willemite-II silicon nitride [#220] | PBE+D3 (remark: doubtful: it includes the strain energy of another functional's geometry) | E − E(P63/m) 88.11 meV/atom
trinickel aluminide [#59] | PBEsol | density of electronic states g(E) within roughly 0.2 eV on either side of the Fermi level 1.200 states/eV per atom
low-cristobalite gallium orthophosphate, under uniaxial strain of -0.8% in the [010] direction | PBEsol | a-axis length 7.022 Å | cell parameter along the b axis 6.973 Å | c lattice constant 6.960 Å | mass density 3.210 g/cm3 | mean nearest-neighbor separation 1.589 Å | d_min(P–first shell) 1.542 Å; vs observed: GaPO4 (C2221): a = 6.988, b = 6.962, c = 6.877 Å (powder, diffraction, on the paper's own axes); unstrained GaPO4 (orthorhombic (pseudotetragonal), C2221): density 3.26 g/cm³ (metastable modification, X-ray density)
HfWTi2O8 (hafnium tungsten titanium oxide) [#25], +1.5% equibiaxial strain in (001) | PBEsol | largest Ti–ligand distance in the first coordination shell 2.052 Å | perpendicular strain ε⊥ along the (001) normal -2.533 %
Ga2AlSbAs2 [#8] | LDA | average electron effective mass 0.05 mₑ
zincblende SiSn | r2SCAN (remark: doubtful: it includes the strain energy of another functional's geometry) | E − E(R-3m) -106.9 meV/atom
ScAlN2 (scandium aluminum nitride) [#123], +1.6% equibiaxial strain in (110) | LDA | average electron effective mass 0.18 mₑ
ScTaGe4 (scandium tantalum germanide) [#22], +1.6% [100] uniaxial strain, lateral dimensions fixed | vdW-DF-cx | density of electronic states g(E) within roughly 0.2 eV on either side of the Fermi level 0.354 states/eV per atom
NiCo5Pd2 intermetallic [#156], +1.5% equibiaxial strain in (0001) | LDA | magnetic moment 1.12 μ_B/atom
AlB2N3 [#187] | rev-vdW-DF2 | computed band gap Eg 2.80 eV
InAl3O6 (indium aluminum oxide) [#146], +1% equibiaxial strain in (0001) | PBEsol+D3(BJ) | volume per atom 9.5 Å³/atom
cesium lithium yttrium chloride [#139] | r2SCAN | a-axis length 7.420 Å | c lattice constant 10.49 Å | mass density 3.302 g/cm3 | mean nearest-neighbor separation 2.834 Å; vs observed: Cs2LiYCl6 (Fm-3m): density 3.31 g/cm³
tetragonal WSi2 [I4/mmm], -1% biaxial strain in the (100) plane | revPBE | density of electronic states g(E) within roughly 0.2 eV on either side of the Fermi level 0.087 states/eV per atom | E_strain 4.464 meV/atom | mean biaxial stress (tension positive) -5.300 GPa
InGa2SbAs2 [#156] | PBE | incompressibility 50 GPa
In4SbBi3 [Amm2], -0.8% uniaxial strain along [010] | PBEsol | largest Sb–ligand distance in the first coordination shell 3.042 Å | ⟨ε⊥⟩ 0.352 %
CoSbO4 [#119], -0.8% equibiaxial strain in (100) | SevenNet-l3i5 (machine-learned potential) | volume per atom 12.3 Å³/atom